compound; symmetry; system; theory; remark; atomic volume [Å3/atom]; experiment
Co₃Pt₃MoTi; P-4m2, no. 115; -; PBEsol; -; 13.1; -
aluminum (Al); -; -; r²SCAN; -; 15.9; volume = 16.41 Å³/atom (diffraction)
ordered Hf₀.₅Zr₀.₅O₂; R-3m, no. 166; pressurized to 3 GPa; PBEsol; -; 10.6; -
NiAs-type iron(II) oxide; -; -; PET-OMat-S (machine-learned potential); doubtful: it relaxed to a cell whose proportions differ from the given one's by over 8%; 10.6; FeO (R-3m): volume = 10.07 Å³/atom (8 K, diffraction)
GaAlCO; R3m, no. 160; pressurized to 5 GPa; MACE-MPA-0 (machine-learned potential); -; 11.8; -
ZrSc₂BaO₆; P2₁/c, no. 14; -; MACE-MPA-0 (machine-learned potential); -; 15.8; -
Al₃Ga₃NP₅; Cm, no. 8; +3% [010] uniaxial strain; GFN1-xTB (tight binding); -; 20.7; -
ordered HgSe₀.₅Te₀.₅; R-3m, no. 166; -; MACE-MPA-0 (machine-learned potential); -; 27.1; -
Ge2SSe; R-3m; -; PBE; -; 21.3; -
CsCl-type cobalt aluminide; -; +1% biaxial strain parallel to (001); r²SCAN; -; 11.4; -
FePt2Ni5; P4/mmm; +1.5% biaxial strain in the (001) plane; PET-OMat-S (machine-learned potential); -; 12.4; -
YScO₃; R3c, no. 161; -; PBEsol; -; 12.6; -
W6Ni16Si7; Fm-3m; -; PBE; -; 11.9; -
Ag₂KPS₄; I-42m, no. 121; -; MACE-MPA-0 (machine-learned potential); -; 23.4; volume = 22.56 Å³/atom (diffraction)
HgCd3S3Te; Cm; -; SevenNet-l3i5 (machine-learned potential); -; 28.8; -
rock-salt NaF; Fm-3m; +2% uniaxial strain along [110]; vdW-DF-cx; -; 13.2; unstrained NaF (Fm-3m): volume = 12.49 Å³/atom (341 K, diffraction)